{"compound": "tetragonal ordered Hg0.5Zn0.5Cl", "space_group": "I4/mcm", "method": "r2SCAN+rVV10", "volume [Å3/atom]": 31}
{"compound": "triclinic bismuth gallium niobium oxide Bi6GaNb3O18", "space_group": "P1", "method": "r2SCAN", "volume [Å3/atom]": 14}
{"compound": "orthorhombic TaCl2F2", "space_group": "Immm", "method": "r2SCAN+rVV10", "volume [Å3/atom]": 19}
{"compound": "triclinic C14H10N2O2", "space_group": "P-1", "method": "r2SCAN+rVV10", "volume [Å3/atom]": 10}
{"compound": "tetragonal radium strontium scandium oxide Ra2SrSc2O6", "space_group": "I4/mmm", "method": "r2SCAN", "volume [Å3/atom]": 17}
{"compound": "V5CrFe4", "space_group": "P4/mmm", "method": "r2SCAN", "volume [Å3/atom]": 13}
{"compound": "rhombohedral YPdPtZn intermetallic", "space_group": "R3m", "method": "r2SCAN", "volume [Å3/atom]": 19}
{"compound": "Ba2ThRuO6", "space_group": "C2/m", "method": "r2SCAN", "volume [Å3/atom]": 16}
{"compound": "trigonal gadolinium magnesium manganese hydride GdMg2MnH8", "space_group": "P-3m1", "method": "r2SCAN", "volume [Å3/atom]": 9}
{"compound": "tetragonal TmB2C2", "space_group": "P4/mbm", "method": "r2SCAN", "volume [Å3/atom]": 10, "experimental value": "volume = 9.86 Å³/atom (diffraction)"}
{"compound": "monoclinic VCe2O2Se2", "space_group": "C2/m", "method": "r2SCAN", "volume [Å3/atom]": 19}
{"compound": "triclinic Cr3WP6O24", "space_group": "P1", "method": "r2SCAN+U", "volume [Å3/atom]": 13}